Calculated properties

crystal  space group  system  theory  result  expt.
Ga₄Al₃P₇  Imm2  -  PBEsol+D3(BJ)  computed widest gap near the Fermi level 1.486 eV; computed gap between filled and empty levels 1.486 eV  -
AlBAs₂  P4̄m2  -  DFT (LDA)  computed widest gap near the Fermi level 0.574 eV; computed gap between filled and empty levels 0.574 eV  -
monazite-type lanthanum vanadate  -  -  r2SCAN+D3(BJ)-ATM  computed widest gap near the Fermi level 3.945 eV; computed gap between filled and empty levels 3.945 eV  optical gap 3.4 eV (roughly, from a Tauc plot that assumes an indirect gap, at room temperature, by diffuse reflectance, on a polycrystal)
In₂GaP₃  P2₁  Al_Ga, 1 in 4  DFT (r2SCAN)  computed widest gap near the Fermi level 1.364 eV; computed gap between filled and empty levels 1.364 eV  -
beta-silver aluminate  -  Ga_Al, 1 in 8  hybrid DFT (HSE06)  computed widest gap near the Fermi level 2.312 eV; computed gap between filled and empty levels 2.312 eV  undoped AgAlO2 (orthorhombic β, Pna21): band gap 2.95 eV
Rb₂PdCl₃I  Amm2  neutral V_Cl (site 1 of 2), 28-atom cell  DFT (PBEsol)  computed widest gap near the Fermi level 1.571 eV; computed gap between filled and empty levels 0.208 eV  -
Y₂Si₂O₇ (yttrium pyrosilicate)  P2₁/m  Sb_Si (site 1 of 2), 1 in 8  r2SCAN+rVV10  computed widest gap near the Fermi level 2.950 eV; computed gap between filled and empty levels 1.253 eV  -
WSSe  P6̄m2  I_S, 1 in 8  DFT (LDA)  computed widest gap near the Fermi level 0.445 eV; computed gap between filled and empty levels 0.000 eV  WSSe (P3m1): optical gap 1.89 eV (film, 1 layer, 4 K, reflectance contrast and photoluminescence)
CsTe  Pbam  Bi_Te, 1 in 16  revPBE0  computed widest gap near the Fermi level 1.567 eV; computed gap between filled and empty levels 1.567 eV; net spin moment of the cell 1 μB; largest spin moment on one atom 0.317 μB  -
MgTiO₃ (magnesium titanate)  P1̄  neutral V_O (next to 2 Mg and 2 Ti), 30-atom cell  DD-RSH-CAM  computed widest gap near the Fermi level 3.909 eV; computed gap between filled and empty levels 3.723 eV  undoped MgTiO3 (geikielite, R-3): band gap 3.7 eV
K₇NbAs₄  Pmn2₁  neutral V_K (3-fold site), 24-atom cell  hybrid DFT (HSE06)  computed widest gap near the Fermi level 1.343 eV; computed gap between filled and empty levels 0.414 eV; net spin moment of the cell 1 μB; largest spin moment on one atom 0.170 μB  undoped K7NbAs4 (Pmn21): band gap 1.8 eV
Y₂H₂BrI₃  P3m1  neutral Arᵢ, 32-atom cell  DD-PBE0  computed widest gap near the Fermi level 4.108 eV; computed gap between filled and empty levels 4.108 eV  -